[r2SCAN+D3(BJ)-ATM] K2HfCl4Br2 in I4/m, on the lattice of Rb2HfCl4Br2: calculated energy gap = 4.20 eV
[DFT-LDA] AgCa3 in P-6m2, No. 187: calculated energy gap = 0.00 eV
[HSE06@PBE] RbS2Y in R-3m, No. 166, 1 GPa: calculated energy gap = 3.26 eV [experiment: RbS2Y (R-3m): band gap = 4.04 eV (doped, band edge in photoluminescence excitation)]
[OFR2] AgBa2LiP2 in P-6m2, No. 187, lattice fixed to that of LiBa2AgAs2: calculated energy gap = 0.78 eV
[DFT (PBEsol)] Mg4MnSe2Te3 in Imm2, No. 44, lattice fixed to that of Cd4MnSe2Te3: calculated energy gap = 0.92 eV
[sX-LDA] BN in F-43m, No. 216: calculated energy gap = 5.52 eV [experiment: band gap = 6.4 eV (zincblende, 300 K, indirect)]
[PBEsol+DMFT] HfTi2Te6 in P-31m: calculated energy gap = 0.00 eV
[HSE06+D3(BJ)] BiInS6Sb2 in R3m, No. 160: calculated energy gap = 1.15 eV
[HSE06 hybrid DFT] Si3Sn in P-4m2, No. 115, uniaxially strained by +3% along [100]: calculated energy gap = 0.72 eV
[HISS] MoPd in Pmma, No. 51: calculated energy gap = 0.00 eV
[rMS-RPBEl] AgTa in P4/mmm, No. 123: calculated energy gap = 0.00 eV
[HSE06 hybrid DFT] wurtzite InN: calculated energy gap = 0.68 eV [experiment: band gap = 0.7 eV (300 K, direct)]
[HSE06 hybrid DFT] Rb2NaLuF6 in I4/m: calculated energy gap = 8.67 eV
[r2SCAN meta-GGA] CrCuPdPt in F222, No. 22: calculated energy gap = 0.00 eV
[r2SCAN meta-GGA] Al2Zr in P6/mmm, No. 191, uniaxially strained by -4.5% along [1-100]: calculated energy gap = 0.00 eV [experiment: unstrained Al2Zr (P63/mmc): band gap = 0 eV (a metal, no gap)]
[DFT (PBEsol)] Bi2LaLi2Na in P-3m1, No. 164: calculated energy gap = 0.21 eV
[r2SCAN meta-GGA] HfN4Nb2Ru in P3m1, No. 156: calculated energy gap = 0.00 eV
[WC] L12 Pd3Ti, uniaxially strained by +1.5% along [111]: calculated energy gap = 0.00 eV
[HSE06 hybrid DFT] Cs2H2SSe in P1, No. 1: calculated energy gap = 3.89 eV
[HSE06 hybrid DFT] AsIn4N3 in P3m1, No. 156, uniaxially strained by -1.2% along [0001]: calculated energy gap = 0.00 eV
[DFT-LDA] Ga4PSb3 in Cmmm, No. 65: calculated energy gap = 0.00 eV
[HSE06 hybrid DFT] Al6BGaN8 in P-4m2, No. 115, (001) plane strained biaxially by +2%: calculated energy gap = 4.22 eV
[HISS] NaGaO2 in I-42d: calculated energy gap = 5.57 eV
[HSE06 hybrid DFT] Cl6CsNa2Rh in R-3, No. 148, 4 GPa: calculated energy gap = 3.68 eV
[DD-PBE0] AsHgKSr in F-43m, No. 216, lattice fixed to that of KSrHgSb: calculated energy gap = 1.00 eV
[HISS+SOC] Hf3Zr in P-6m2: calculated energy gap = 0.00 eV
[HSE06 hybrid DFT] O4SiSr2 in Fddd, No. 70: calculated energy gap = 5.67 eV
[r2SCAN+D3(BJ)-ATM] Cu2Ga2SeSTe2 in C2: calculated energy gap = 0.66 eV
[HSE06 hybrid DFT] Ti2Sn2PtS10 in P-3m1, on the lattice of Zr2Sn2PtS10: calculated energy gap = 1.02 eV
[HSE06 hybrid DFT] CdSe2Zn in Cm, No. 8: calculated energy gap = 1.78 eV [experiment: CdSe2Zn (alloy, F-43m): band gap = 2.1 eV (experimental value quoted from Adachi's 2009 compilation)]
[HSE06 hybrid DFT] NaPPdS4 in I4/mcm, No. 140: calculated energy gap = 2.35 eV
[r2SCAN+D4] Cd3Hg3SeTe5 in Pmm2, No. 25: calculated energy gap = 0.23 eV